Simulation summary

Within PBEsol, InGaAl6N8 in Pm is found to have a theoretical minimum direct band gap of 2.447 eV.
In the lab, GeO2 (P42/mnm) shows a volume of 9.23 Å³/atom (diffraction). Within MACE-MPA-0 (machine-learned potential), rutile germanium(IV) oxide (started as Pnnm) is found to have a volume per atom of 9.7 Å³/atom.
MoCoZn₂ in P4/mmm was studied in WC, where its density of electronic states g(E) within roughly 0.2 eV on either side of the Fermi level equals 1.135 states/eV per atom, its average Fermi velocity equals 2.522 10⁵ m/s, its spin polarization around the Fermi energy equals -53.81 % and its largest single-site spin moment (m_max) equals 1.482 μ_B.
Within LDA, GaYP₂ in P3m1 is found to have a CBM effective mass of 0.11 m_0.
Within PBE+D3(BJ), HfTiSe₂Te₂ in P3m1 (-1% biaxial strain in the (0001) plane) is found to have a volume per atom of 24.3 Å³/atom.
AgCuPdSb in F-43m was studied in PET-MAD-S 1.6 (machine-learned potential) (remark: without LO-TO splitting), where its highest phonon wavenumber at q = 0 (without LO–TO splitting) equals 129 cm⁻¹.
In4TeSe2S in P3m1 was studied in HSE06@PBE, where its theoretical minimum direct band gap equals 0.618 eV.
Within PBEsol, SrAlSn in P63/mmc is found to have a bulk modulus B0 of 43 GPa.